DFT results

Within rVV10, CH3SiNO in Pnma, orthorhombic is found to have an average volume per atom of 12.2 Å^3/atom. Within GGA-PBEsol, GeSiO3 in P2/c, monoclinic is found to have an average volume per atom of 14.1 Å^3/atom. Ce2SnO in P4/nmm, tetragonal was studied in PBEsol+SOC, where its density of electronic states g(E) within roughly 0.2 eV on either side of the Fermi level equals 3.679 states/eV per atom, its maximum local spin moment equals 0.707 Bohr magnetons and its highest atom-resolved orbital moment m_L in absolute value equals 0.718 Bohr magnetons. Ag4SnSiS6 in Cm was studied in HSE (remark: doubtful: the result may have an error that comes from the set-up or the analysis), where its longest S bond length in the first coordination shell equals 2.593 Å. MoPd3 in P63/mmc, hexagonal was studied in vdW-DF3-opt1, where its average volume per atom equals 14.8 Å^3/atom. Within PBEsol0, Zn4SbP3Cl4 in Cm, monoclinic is found to have a calculated VBM–CBM gap of 2.04 eV. NaAgI6 in P-1, triclinic (+1.5% biaxial strain in the (001) plane, other dimensions held) was studied in LC-ωPBE (remark: doubtful: it relaxed to a cell whose proportions differ from the given one's by over 8%), where its calculated minimum direct energy gap equals 5.487 eV, its energy relative to the unstrained structure equals 0.935 meV/atom and its ⟨σ_∥⟩ (tension positive) equals 0.192 GPa. Within PET-OMAD-S (machine-learned potential), CdSn3S4 in R-3m, rhombohedral is found to have an elastic modulus C44 of 32.99 GPa, a ν_VRH of 0.339, a longitudinal sound velocity v_l (polycrystalline) of 4.115 km/s, a transverse wave speed c_T in a polycrystalline solid of 2.033 km/s and a Debye temperature Θ_D from the average sound velocity of 240.2 K. SrScAgTe3 in C2/m, monoclinic was studied in r²SCAN, where its density equals 5.699 g/cm^3, its mean nearest-neighbour (NN) spacing equals 2.939 Å, its unit-cell edge length a equals 19.20 Å, its b-axis length equals 4.316 Å, its unit cell dimension c equals 8.970 Å and its angle β between the conventional lattice vectors a and c equals 102.2 deg. In2GaAlP4 in R3m, rhombohedral (on the lattice of In2GaAlAs4) was studied in r²SCAN, where its calculated minimum direct energy gap equals 0.812 eV. ScTiZr6 in P-6m2 was studied in PET-OMat-S (machine-learned potential), where its incompressibility equals 87 GPa. Within HSE, Ru3Co in Imm2, orthorhombic is found to have an E_form of 0.17 eV/atom. Ca2CoO3Br in P4/nmm, tetragonal was studied in r²SCAN, where its conduction-band effective mass equals 0.47 m₀. C5FeO5 in C2/c (at 6 GPa) was studied in HSE06+D3, where its average volume per atom equals 12.2 Å^3/atom. In the lab, C5FeO5 (C2/c) at ambient pressure shows a volume of 16.01 Å³/atom (diffraction). Within r²SCAN, RuIrNi4Al2C in P4/mmm (+1.2% uniaxial strain along [110]) is found to have a density of electronic states g(E) within roughly 0.4 eV on either side of the Fermi level of 0.596 states/eV per atom, an energy relative to the unstrained structure of 1.081 meV/atom and a uniaxial stress (+ tensile, − compressive) of 2.263 GPa. Ba2IrNiO6 in Fm-3m, cubic was studied in mBEEF, where its maximum local spin moment equals 1.723 Bohr magnetons.